Calculated properties

* LaNiO6Br (P312), on the lattice of LaNiO6I: PBEsol maximum atom-resolved spin moment 1.461 μB
* Li₃CuF₆ (R3): r2SCAN maximum atom-resolved spin moment 1.155 μB
* NiIn₂O₄ (Imma): PBEsol maximum atom-resolved spin moment 1.515 μB
* KFeSe₂ (C2/c): PBEsol maximum atom-resolved spin moment 2.691 μB; vs experiment: ordered moment = 3 μB (for Fe, moment perpendicular to chain)
* Na₃CrH₆ (C2/m), biaxially strained by -0.5% in the (001) plane: LDA maximum atom-resolved spin moment 2.866 μB
* DyCsSe₂ (R3̄m): PBEsol+U+SOC maximum atom-resolved spin moment 4.852 μB, maximum absolute m_orb over all atomic sites 1.122 μB
* ZnMn₂CrO₆ (R3), biaxially strained by +1.5% in the (0001) plane: r2SCAN maximum atom-resolved spin moment 3.413 μB, strain energy Es 4.595 meV atom⁻¹, ⟨σ∥⟩ (tension positive) 5.278 GPa
* K₂BaIrO₄ (I4̄m2), biaxially strained by +2% in the (001) plane: LDA maximum atom-resolved spin moment 1.510 μB
* FeV₂InN (P4/mmm), magnetic configuration: parallel: PBEsol maximum atom-resolved spin moment 1.623 μB, electronic DOS in a window of about ±0.4 eV centered on the Fermi energy 0.978 states/eV per atom, spin polarisation near the Fermi level -16.22 %
* Ba₃FeTa₂O₉ (P3̄m1): HSE06 maximum atom-resolved spin moment 3.704 μB
* CuP₂CrSe₆ (C2): vdW-DF maximum atom-resolved spin moment 3.128 μB
* Cs₂CuTlF₆ (Fm3̄m): r2SCAN maximum atom-resolved spin moment 1.093 μB
* CoFCl (P2₁/m), spiral order, spins rotating in 90° steps: LDA+U (remark: doubtful: the run may have ended in a false, metastable or unconverged electronic or spin state) maximum atom-resolved spin moment 2.487 μB, relative energy vs. the run started with all spins parallel 96.44 meV per Co atom
* Cs2FeF6 (P-3m1), spins alternating (10-11) planes: r2SCAN maximum atom-resolved spin moment 3.413 μB
* CaCrF6 (R-3m), on the lattice of SrCrF6: HSE06 (remark: doubtful: the run may have ended in a false, metastable or unconverged electronic or spin state) maximum atom-resolved spin moment 2.108 μB
* RhCoPtAl (Pmmm), spins up-up-down: LDA maximum atom-resolved spin moment 1.272 μB, relative energy vs. the run started with all spins parallel -12.73 meV per Co atom
* CdCoF5 (Immm), spins alternating (001) planes: r2SCAN maximum atom-resolved spin moment 3.263 μB, energy relative to the ferromagnetically initialized state -3.99 meV per Co atom
* Gd₃SbO₃ (C2/m), at a pressure of 20 GPa: r2SCAN (remark: not the ground state) maximum atom-resolved spin moment 6.879 μB
* AgFe₂SbTe₄ (Aem2), biaxially strained by +2.4% in the (001) plane: HSE06 maximum atom-resolved spin moment 3.364 μB
* HoSb₂O₄I (P4/mmm): PBEsol maximum atom-resolved spin moment 3.814 μB
* NiCr₂SnO₆ (R3): PBEsol maximum atom-resolved spin moment 2.794 μB
* NbVS₄ (C2/m): HSE06+D3(BJ) maximum atom-resolved spin moment 1.361 μB
* Cd₃Dy (I4/mmm), ε_[110] = +2.4%, uniaxial: PBEsol (remark: doubtful: the cells may differ in a second way, such as a distortion that only some of them made, so their differences needn't come from the stated change) maximum atom-resolved spin moment 4.551 μB
* rhombohedral lanthanum ferrite (R3̄c), ε_[112̄0] = -2%, uniaxial: HSE06 maximum atom-resolved spin moment 4.049 μB; vs experiment: unstrained LaFeO3 (Pnma): ordered moment = 3.77 μB (powder, for Fe, time-of-flight neutron diffraction)